Simulation summary

DFT-r2SCAN run on Y2SiS (Cmcm, no. 63) finished: G-modulus = 60 GPa, E-modulus = 148 GPa
r2SCAN+rVV10, without spin-orbit coupling, averaged at 300 K, over all directions run on Mg3MoO6 (R-3, no. 148) finished: avg. mh* = 6.52 mₑ
DFT-r2SCAN run on Ca5Ta4O15 (P-3c1, no. 165) finished: V/N = 12.4 Å³ per atom
DFT-r2SCAN run on MgHgZn2S4 (I-4) finished: V/N = 21.7 Å³ per atom
DFT-r2SCAN run on InAl3Te4 (P63mc) finished: formation energy per atom = -0.46 eV/atom
DFT-r2SCAN run on Cd2GeTe4 (I-4) finished: formation energy per atom = -0.34 eV/atom
DFT-r2SCAN run on Ag2HgF5 (C2/c, no. 15) (remark: the magnetic order is undecided) finished: maximum on-site magnetic moment = 0.29 μ_B, saturation magnetization = 0.00 T, magnitude of the spin polarization at the Fermi level = 0.00 %, lowest energy among non-FM spin configurations, referenced to FM = 0.0 meV per magnetic atom
r2SCAN+rVV10 run on YBO3 (P21/c, no. 14), (100) surface plane finished: surface energy = 1.01 J m-2
DFT-HSE06 run on Sr2MgTeO6 (C2/m, no. 12) finished: theoretical bandgap energy = 4.66 eV
DD-r2SCANH with spin-orbit coupling run on CdBe4Te5 (I-4, no. 82) finished: DD-r²SCANH Eg(min. direct) − Eg(fundamental) = 0.68 eV
DFT-r2SCAN run on Cu15AgGa4 (P4/mmm, no. 123) finished: net magnetic moment μ = 0.00 μ_B/atom
r2SCAN+rVV10 run on BiTh3Te2 (P4/mmm, no. 123) finished: formation energy per atom = -1.09 eV/atom
DFT-r2SCAN run on ScGeO (P4/nmm, no. 129), (101) surface plane finished: r2SCAN molecular adsorption energy of H2 = -0.11 eV
DFT-HSE06 run on Sm2Hf2O7 (Fd-3m, no. 227) (remark: 4f levels left out) finished: theoretical minimum vertical gap between the valence and conduction bands = 5.22 eV, theoretical electronic band gap Eg with SOC included = 5.13 eV
DFT-r2SCAN run on Al2BiP (P-4m2) finished: bulk elastic modulus = 63 GPa
r2SCAN+rVV10 run on La2C2Cl (C2/c, no. 15) finished: G-modulus = 30 GPa, E-modulus = 77 GPa
r2SCAN, against HSE06's band edges run on Cd2SnSiP4 (I-4, no. 82), Sn-site Bi finished: donor level below the CBM = 1.08 eV, acceptor level above the VBM = 1.39 eV, deepest defect level measured from the nearest band edge = 0.88 eV, defect luminescence band maximum = 0.90 eV, classical capture barrier = 1.12 eV
r2SCAN+rVV10 run on zincblende BN finished: bulk elastic modulus = 395 GPa [expt.: bulk modulus 377 GPa (synchrotron powder diffraction in a diamond anvil cell to 66 GPa)]
r2SCAN+rVV10 run on Zr5Sn3 (P63/mcm, no. 193), (11-22) surface plane finished: WF = 3.90 eV
r2SCAN, with faces that a learned potential relaxed and DFT didn't run on Sr4In2N (I41/amd, no. 141) finished: nanoparticle formation energy ΔEf at a size of 5 nm, using slab models relaxed only with a machine-learned interatomic potential = -0.478 eV/atom
r2SCAN+rVV10 run on Ag8NiSn3Te4S8 (Cm) finished: theoretical bandgap energy = 0.00 eV
r2SCAN+rVV10 run on δ′-SrSiO3 (P21/c) finished: bulk elastic modulus = 90 GPa [expt.: SrSiO3 (Pm-3m): bulk modulus 211 GPa (diamond-anvil cell P-V data)]
DFT-r2SCAN run on CoNi7Si8 (P-1, no. 2), single germanium impurity atom finished: enthalpy of solution of Ge = 0.21 eV, enthalpy of dissolution per Ge atom at saturation = 0.21 eV, misfit volume of Ge = 2.6 Å^3
DFT-r2SCAN run on HfMoN2 (Pnma, no. 62), (103) surface plane finished: WF = 3.84 eV